{"formula": "Al6Mn3VNb2", "sg": "Imm2, No. 44", "xc": "r2SCAN", "volume per atom [Å^3/atom]": 13.6}
{"formula": "MgSiF6", "sg": "Fm-3m, No. 225", "xc": "SevenNet-0 (machine-learned potential)", "remark": "without LO-TO splitting", "highest Γ-point phonon frequency [cm⁻¹]": 714}
{"formula": "Co2RhNi3Mg6", "sg": "Immm", "case": "-2% biaxial strain in the (001) plane", "xc": "PET-MAD-S 1.6 (machine-learned potential)", "volume per atom [Å^3/atom]": 13.2}
{"formula": "BiOsBa2O6", "sg": "R-3, No. 148", "case": "uniaxial strain ∥ [1-100]: +0.75%", "xc": "MACE-MPA-0 (machine-learned potential)", "remark": "not the ground state", "volume per atom [Å^3/atom]": 15.9}
{"formula": "AlGa4InSb6", "sg": "P3m1, No. 156", "xc": "PBEsol", "volume per atom [Å^3/atom]": 29.7}
{"formula": "SnPtLa", "sg": "P-6m2, No. 187", "case": "(11-20) in-plane biaxial strain of -2.4%", "xc": "r2SCAN", "volume per atom [Å^3/atom]": 24.6, "measured": "unstrained SnPtLa (Pnma): volume = 23.63 Å³/atom (diffraction)"}
{"formula": "TaHf3C4", "sg": "Pmmm, No. 47", "xc": "PET-OMat-S (machine-learned potential)", "softest optical mode frequency at q = 0 (negative if unstable) [cm⁻¹]": 106.2}
{"formula": "NiAs-type ScTe", "case": "uniaxial strain ∥ [1-100]: -2%", "xc": "r2SCAN", "DOS near E_F (about ±0.2 eV) [states/eV per atom]": 0.764, "⟨v_F⟩ [10⁵ m/s]": 3.117, "stress along the uniaxial loading direction (positive for tension) [GPa]": -1.436}
{"formula": "IrCoZr2La", "sg": "Cmcm, No. 63", "xc": "MACE-MPA-0 (machine-learned potential)", "remark": "without LO-TO splitting", "highest Γ-point phonon frequency [cm⁻¹]": 205}
{"formula": "MoSi2C3", "sg": "I-4m2", "xc": "r2SCAN", "DOS near E_F (about ±0.2 eV) [states/eV per atom]": 0.504, "direction-averaged Drude plasma frequency [eV]": 3.447, "ħω_p,ab [eV]": 3.888, "Drude plasma energy ħω_p along the c axis [eV]": 2.325, "ρ_0λ averaged over transport directions [10⁻¹⁶ Ω m²]": 15.43, "ρλ figure of merit for basal-plane transport [10⁻¹⁶ Ω m²]": 12.47}
{"formula": "V2ZnO6", "sg": "C2, No. 5", "case": "(100) in-plane biaxial strain of +0.75%", "xc": "PBEsol", "E_strain [meV per atom]": 0.679, "average of the two in-plane principal stresses (tension taken as positive) [GPa]": 1.095}
{"formula": "GeTe", "sg": "Cmc2_1, No. 36", "xc": "LDA", "DOS near E_F (about ±0.2 eV) [states/eV per atom]": 0.253, "⟨v_F⟩ [10⁵ m/s]": 4.433}